Computed values

Formula  Symmetry  System  lab value  Theory  Remark  CBM depth below vacuum [eV]
tetragonal rutile tin dioxide  -  (001) facet, 6.4 Å film  SnO2 (P42/mnm): electron affinity = 4.5 eV  PBE0@PBE  -  5.48
In2GaAs3  I-4m2  (100) surface, 6.3 Å film  -  LDA  -  4.87
GaMgO4Sc  R3m, #160  (11-20) facet, 5.0 Å film  -  GGA-PBE  -  2.69
ordered SnS0.5Se0.5  Pmn21, #31  (100) facet, 6.2 Å film  -  HSE  -  4.21
GaN (gallium nitride)  -  (10-10) facet, 11.0 Å film  electron affinity = 4.06 eV ((10-10) face, scanning tunnelling spectroscopy in vacuum)  LDA  -  4.42
BiSb3Te6  Pm, #6  two-dimensional (2D) nanosheet, 2 layers  -  PBE+D3(BJ)  -  4.30
ordered Si0.5Sn0.5  P-6m2, #187  (0001) facet, 7.0 Å film, hydrogen-capped  -  r²SCAN+rVV10  -  4.08
wurtzite magnesium telluride  -  (11-20) facet, 4.6 Å film  -  LDA  -  3.23
marcasite-type FeSe2  Pnnm  (010) surface, 11.6 Å film  -  r²SCAN+rVV10  doubtful  4.94
Cu2O3Sr  Pmmn, #59  (100) facet, 7.9 Å film  -  PBE+D3  -  4.23
CdMnTe2  P-3m1, #164  (11-20) facet, 4.1 Å film  -  revPBE  -  4.38
ZnI2 (zinc iodide)  -  Se_I defect in a sheet, 1 in 24  -  LDA  -  5.64
CdSn2O3  C2/m  (100) surface, 9.1 Å film  -  vdW-DF-C09  -  2.93
monoclinic aluminum niobate  -  (100) facet, 17.5 Å film  -  GGA-PBE  -  4.38
In3Ga3S2Se4  Cm  sheet, 2 layers  -  rev-vdW-DF2  -  4.75
BN (boron nitride)  P-6m2, #187  two-dimensional (2D) nanosheet, 2 layers  BN (cubic, F-43m): electron affinity = -0.3 eV  r²SCAN+rVV10  doubtful  1.05
Si (silicon)  -  (001) facet, 5.4 Å film, hydrogen-capped  -  r²SCAN  -  3.29
α-CsCl  Pm-3m  (110) surface, 23.0 Å film  -  HSE06@PBE  -  0.74
cubic diamond (carbon)  -  (110) facet, 20.1 Å film, hydrogen-capped  -  r²SCAN  -  0.60
CdS (cadmium sulfide)  P63/mmc, #194  (11-20) facet, 3.8 Å film  CdS (P63mc): electron affinity = 4.5 eV (approximate value)  r²SCAN+D3(BJ)  -  4.22
O6TeTl6  R-3, #148  (0001) facet, 11.2 Å film  -  GGA-PBE  -  2.56
LiSbSe2  Cm, #8  (010) facet, 8.4 Å film  -  GGA-PBE  -  4.76
Ga2AlAs2Sb  I-4m2  (100) surface, 4.2 Å film  -  GGA-PBEsol  -  4.00
ordered Sn0.5Ge0.5S  Pmc21, #26  two-dimensional (2D) nanosheet, 5 layers  -  rVV10  doubtful  3.36
diamond-cubic Ge  Fd-3m  (111) surface, 13.3 Å film, hydrogen-capped  -  r²SCAN  -  4.08
ilmenite-type magnesium metasilicate  -  (11-20) facet, 7.1 Å film  -  LDA  -  3.37
rock-salt lead telluride  -  (110) facet, 13.7 Å film  PbTe (Fm-3m): electron affinity = 4.7 eV  GGA-PBE  -  3.69
MgTa2O6 (magnesium tantalate)  P42/mnm, #136  (100) facet, 9.5 Å film  -  HSE06@PBE  -  4.08
Al2B3P5  Cm  (010) surface, 6.8 Å film  -  PBE+D3  -  4.72
Pb4S3SnTe2  I4mm, #107  (010) facet, 12.5 Å film  -  r²SCAN+rVV10  -  3.36
Hf2S5SeZr  -  two-dimensional (2D) nanosheet  -  GGA-PBEsol  -  5.22
SnGe  F-43m  (110) surface, 8.6 Å film, hydrogen-capped  -  GGA-PBEsol  -  3.78